First-principles data

compound  symmetry  functional  result  experimental value
lacunar spinel GaV4S8  F-43m  PBE+U  m_spin(V) 1.69 μB  GaV4S8 (R3m): ordered moment = 0.3 μB (for V, the larger of two sites' moments, at 1.5 K, by neutron diffraction, on a powder)
D022 VNi3  -  r²SCAN+rVV10  m_spin(V) 0.00 μB; m_spin(Ni) 0.00 μB  -
monoclinic Na1 O4 V2  C2/c  LAK  m_spin(V) 1.17 μB  -
tetragonal Si3 V5  I4/mcm  PBE+D3  m_spin(V) 0.00 μB  -
layered LiVO2  R-3m  rVV10  m_spin(V) 1.25 μB  -
alpha-VIr  Cmmm  r²SCAN+D4  m_spin(V) 0.00 μB  -
D022 VAl3  -  rVV10  m_spin(V) 0.00 μB  -
calcite-type VBO3  -  SCAN  m_spin(V) 1.59 μB  -